1. USiO4 (I41/amd): PBEsol largest local magnetic moment (spin contribution) 1.656 μB
2. NiIn2O4 (Imma, No. 74), lattice fixed to that of NiGa2O4: HSE06 largest local magnetic moment (spin contribution) 1.646 μB
3. CuAgBiF8 (Cm, No. 8), uniaxial [100] strain of -2.25%: HSE06 largest local magnetic moment (spin contribution) 0.810 μB
4. CaCePd2As2 (Pmma, No. 51), -2.4% strain along [001], no Poisson relaxation: PBEsol largest local magnetic moment (spin contribution) 0.222 μB, energy relative to the unstrained structure 7.559 meV atom⁻¹, uniaxial stress (tension positive) -4.939 GPa
5. Ca3NiMnO6 (R-3c), -2.4% biaxial strain in the (11-20) plane: PBEsol (remark: not the ground state) largest local magnetic moment (spin contribution) 2.545 μB, median optical excitation energy 5.809 eV, energy relative to the unstrained structure 12.23 meV atom⁻¹, ⟨σ∥⟩ (tension positive) -7.252 GPa [lab value: unstrained Ca3NiMnO6 (R-3c): ordered moment 2.2 μB (for Mn, neutron powder diffraction)]
6. NiGaO3 (P63/mmc): HSE06 largest local magnetic moment (spin contribution) 1.289 μB
7. CrSI (Pmmn, No. 59): LDA largest local magnetic moment (spin contribution) 2.649 μB, E_MCA (positive: easy axis, negative: easy plane) -0.120 meV atom⁻¹, magneto-crystalline anisotropy energy (MAE) per volume (positive values favour an easy axis) -0.818 MJ/m³, orbital part of the moment on the most strongly magnetic element 0.005 μB
8. Sr3MgFe2O9 (P-3m1, No. 164), under biaxial strain of -4.5% in the (0001) plane: r2SCAN largest local magnetic moment (spin contribution) 2.406 μB, energy relative to the unstrained structure 54.08 meV atom⁻¹, ⟨σ∥⟩ (tension positive) -18.04 GPa